First-principles data

Within HSE06@PBE, As1 Ga5 Sb4 (I-4) is found to have a calculated direct band gap of 0.751 eV. As measured, GaAs0.2Sb0.8 (alloy, F-43m) has a band gap of 0.68 eV (polycrystal, 300 K, optical).
Ge2 N4 Si1 (Imma) was studied in MACE-MPA-0 (machine-learned potential), where its enthalpy of formation equals -0.3 eV per atom.
Within optB88-vdW, WMoS2Se2 (P-6m2) (-2% uniaxial strain along [1-100]) is found to have a calculated direct band gap of 1.278 eV. Experimentally, WMoS2Se2 (alloy, P63/mmc) has an optical gap of 1.74 eV (nanostructure, UV-Vis absorbance).
Within HSE03, Ba2 O6 Sn1 Ti1 (Pmm2) is found to have a calculated band gap of 2.9 eV.
Within DFT-PBEsol, O4 Ta1 Tl1 (Cmc21) is found to have a harmonic average of the effective mass of holes over crystal directions of 3.625 m_0.
Within PET-OMat-S (machine-learned potential), Nb5C6 (P63/mcm) (remark: without LO-TO splitting) is found to have a highest phonon wavenumber at q = 0 (without LO–TO splitting) of 679 1/cm.
HgZnSSe (P3m1) (-0.8% biaxial strain in the (0001) plane) was studied in DFT-PBEsol, where its total energy per atom referenced to zero strain equals 1.032 meV/atom and its average in-plane stress (σ_xx + σ_yy)/2 (tensile > 0) equals -0.797 GPa.
Within DFT-r2SCAN, Al1 Au3 In1 La1 (P2/m) (remark: doubtful: it includes the strain energy of another functional's geometry) is found to have an enthalpy of formation of -0.6 eV per atom.
Within r2SCAN+rVV10, a 2D slab of ZnI2 (zinc iodide) is found to have a calculated direct band gap of 3.370 eV.
In1 N6 Sc4 Y1 (C2/m) was studied in DFT-r2SCAN, where its length of lattice vector a equals 5.626 Å, its b equals 9.824 Å, its c equals 5.622 Å, its mass density equals 5.295 g/cm3, its mean NN distance equals 2.244 Å and its cell angle beta (conventional cell) equals 109.3 degrees.
Al2 As3 Ga1 In3 P3 (Cm) (ε_[001] = -2%, uniaxial) was studied in DFT-PBEsol, where its calculated direct band gap equals 0.975 eV.
Within rev-vdW-DF2, a sheet of WReS3Se is found to have a density of states within about 0.2 eV of the Fermi energy of 0.521 states/eV per atom.
TaNbO4 (P21/c) (+1.5% uniaxial strain along [100]) was studied in DFT-PBE, where its density of states within about 0.4 eV of the Fermi energy equals 0.428 states/eV per atom.
Al1 Bi2 Fe1 O6 (R3) was studied in revTPSS (remark: doubtful), where its conduction-band effective mass equals 5.71 m_0.
Mg3 O4 Zn1 (P4/mmm) was studied in DFT-PBE, where its volume per atom equals 10 Å³ per atom.
S1 Se1 W1 (P63mc) (keeping the ReSSe lattice) was studied in PBE+D3(BJ), where its mean NN distance equals 2.437 Å and its average distance from the W site to its 6 nearest neighbors equals 2.457 Å.
Fe1 O6 Sb2 Sc1 (R3m) was studied in DFT-PBEsol, where its enthalpy of formation equals -1.8 eV per atom.
Within HSE06@PBE, vacancy-ordered double perovskite cesium tellurium chloride (+1% (001) biaxial strain) is found to have a calculated direct band gap of 3.660 eV.
Within DFT-PBE, bct indium (+1.2% (001) biaxial strain) is found to have a volume per atom of 28 Å³ per atom. Measurements on unstrained In (I4/mmm) find a volume of 25.49 Å³/atom (diffraction).
Within DFT-PBEsol, AgBiO3 (silver bismuthate) (R-3) (ε_[0001] = +2.4%, uniaxial) is found to have a density of states within about 0.2 eV of the Fermi energy of 0.755 states/eV per atom, a total energy per atom referenced to zero strain of 1.229 meV/atom and a uniaxial stress (tension positive) of 1.172 GPa.
ilmenite-type magnesium metastannate was studied in PBE+D3(BJ), where its calculated direct band gap equals 2.919 eV.
AlB2-type molybdenum diboride ([0001], [11-20] shear strain component = +1.5%) was studied in AM05, where its density of states within about 0.2 eV of the Fermi energy equals 0.478 states/eV per atom, its average electron speed at the Fermi level equals 6.584 10⁵ m/s, its total energy per atom referenced to zero strain equals 1.025 meV/atom and its shear stress τ equals 2.573 GPa.
Within DFT-PBE, Ge1 Si1 Sn2 (Cm) is found to have a length of lattice vector a of 22.41 Å, a b of 4.324 Å, a c of 7.111 Å, a mass density of 4.888 g/cm3, a mean NN distance of 2.553 Å and a cell angle beta (conventional cell) of 90.01 degrees.
Within HSE03, O6 Sn1 Sr2 Ti1 (P4/mmm) is found to have a calculated direct band gap of 3.644 eV.